DFT results

Formula	Space group	measured	Functional	Remark	Calculated band gap [eV]
hexagonal GaTe	P63/mmc	GaTe (P63/mmc): smallest direct gap 1.45 eV (film, optical transmission)	r2SCAN+rVV10	-	0.51
HfZrSn2O8	P2	-	HSE06	-	4.88
Mg2(CO3)I2	P321	-	HSE06	-	4.37
CaLuRuH6	F-43m	-	r2SCAN	-	0.00
CaSn3F8	Ia-3	-	HSE06	-	4.67
Na3LuF6	P21/m	-	r2SCAN	-	6.99
BiNbO4	C2/c	BiNbO4 (phase not stated): band gap 2.6 eV	r2SCAN+rVV10	-	2.87
w-BN	-	BN (hexagonal, P63/mmc): band gap 6.4 eV (approximate)	HSE06	-	6.52
TlF	Pbcm	-	G0W0 with spin-orbit coupling	-	4.60
BiF3	P63/mmc	-	r2SCAN+rVV10	-	5.89
Sc3PO3	P63/mmc	-	r2SCAN	-	0.08
2H-MoSe2	-	band gap 1.1 eV (n-type)	HSE06	-	1.48
Ra3Al2Ge2	Immm	-	r2SCAN	-	0.00
BaSn4Te5	I4/m	-	HSE06	-	1.03
La3DyC8	P4/mmm	-	r2SCAN	4f levels left out	0.00
CsSiI3	R3m	-	r2SCAN+rVV10	-	0.39
K2NaAlH6	Fm-3m	-	HSE06+D3	-	3.74
Li3NbS4	P-43m	-	GW (G0W0 from r2SCAN)	-	5.07
Ra2Pb(BO3)2	C2/m	-	HSE06	-	3.97
Ca6La6O3(BO3)8	P-62m	-	r2SCAN	-	5.51
Cs2PdCl5	P4/mmm	-	r2SCAN+rVV10	-	0.00
GaSbO4	Cmmm	-	HSE06	-	3.05
Be2ZrF8	I-4m2	-	r2SCAN	-	6.91
Cs2KInCl6	Fm-3m	-	HSE06	-	5.18